{"compound": "C15 Fe2Y", "measured": "ordered moment 1.77 μB (MgCu2 type, for Fe)", "method": "r2SCANh", "spin moment of Y [μB]": 0.69, "spin moment of Fe [μB]": 2.90}
{"compound": "hcp Y", "space_group": "P63/mmc", "method": "RPBE", "spin moment of Y [μB]": 0.00}
{"compound": "yttrium iron boride Y2Fe14B", "space_group": "P42/mnm", "measured": "ordered moment 2.44 μB (for Fe, 20 K, 4c site, neutron diffraction)", "method": "r2SCAN+D3", "spin moment of Y [μB]": 0.38, "spin moment of Fe [μB]": 2.95, "spin moment of B [μB]": 0.24}
{"compound": "intermetallic YFe3", "space_group": "R-3m", "measured": "ordered moment 1.77 μB (polycrystal, for Fe, 2 K, mean over Fe sites)", "method": "revTPSS", "spin moment of Y [μB]": 0.27, "spin moment of Fe [μB]": 2.22}